Simulation summary

According to r2SCAN+rVV10, Cu6Pd2Sn3 [C2/m] has a calculated band-gap energy of 0.00 eV.

According to HSE06, a FeAl6Si2(10-10) slab [P-62m, hexagonal] (17.3 Å slab) has a calculated band-gap energy of 0.00 eV.

At the HSE06 level, a VMoF6(10-10) slab [R-3, rhombohedral] (4.5 Å slab) shows a calculated band-gap energy of 1.84 eV.

According to HSE06, Ca3Mg5C16 [Fmmm] has a calculated band-gap energy of 3.26 eV.

According to r2SCAN+rVV10, a RhCo4Al5(101) slab [P4/mmm, tetragonal] (11.2 Å slab) has a calculated band-gap energy of 0.00 eV.

At the HSE06 level, ordered Hf0.5Zr0.5IrW [Imm2, orthorhombic] shows a calculated band-gap energy of 0.00 eV.

At the HISS level, a Cu3InSe4(100) slab [I-42m, tetragonal] (14.0 Å slab) shows a calculated band-gap energy of 0.00 eV.

According to r2SCAN, ordered Mg0.5Cd0.5S [Pna21, orthorhombic] has a calculated band-gap energy of 2.81 eV.

According to HSE06, a perovskite gadolinium chromite(100) slab (11.0 Å slab) (remark: not the ground state) has a calculated band-gap energy of 3.14 eV. When GdCrO3 (Pnma) is measured, the optical gap is 3.21 eV (from a Tauc plot for a direct gap, at an unstated temperature, by diffuse reflectance, on a powder).

At the HSE06 level, ordered Ga1.5Al0.5NP [Cm, monoclinic] shows a calculated band-gap energy of 0.00 eV.

According to GW (G0W0 from r2SCAN), Ga2S2Te [I41md, tetragonal] has a calculated band-gap energy of 3.59 eV.

According to PBEsol+SOC, the (100) surface of Tb2Ni2Sn [P4/mbm] (7.2 Å film) has a calculated band-gap energy of 0.00 eV.

At the HISS level, an Ag5Al4(100) slab [I4/mmm, tetragonal] (8.7 Å slab) shows a calculated band-gap energy of 0.00 eV.

At the HSEsol level, TaCoTe2 [P21/c] shows a calculated band-gap energy of 0.00 eV.

At the HSE12s+SOC level, the (001) surface of TaCuGe [Pnma] (14.7 Å film) shows a calculated band-gap energy of 0.00 eV.

At the PBEsol level, Zn2Cd3HgS4Se2 [P1, triclinic] shows a calculated band-gap energy of 0.68 eV.

According to HSE06, the (010) surface of AgMnO4 [P21/c] (4.2 Å film) has a calculated band-gap energy of 2.72 eV.

At the PBEsol level, Zr3PtNi2Zn3 [P-62m] shows a calculated band-gap energy of 0.00 eV.

According to PBEsol, the (110) surface of Ti4Ga5Sn [P4/m] (17.9 Å film) has a calculated band-gap energy of 0.00 eV.

At the HSE06 level, a (11-20) film of NiSn (ca. 14 Å thick) shows a calculated band-gap energy of 0.00 eV.

At the PBEsol+DMFT level, a Ti2Pd2Sn(0001) slab [R-3m, rhombohedral] (9.5 Å slab) shows a calculated band-gap energy of 0.00 eV.

At the HSE06 level, CdIn2SnP4 [I-42m, tetragonal] shows a calculated band-gap energy of 1.28 eV.

At the r2SCAN level, a CaCo2Si2(100) slab [I4/mmm, tetragonal] (9.6 Å slab) shows a calculated band-gap energy of 0.00 eV.

At the MS0 level, AuAsTe [C2/m, monoclinic] shows a calculated band-gap energy of 0.00 eV.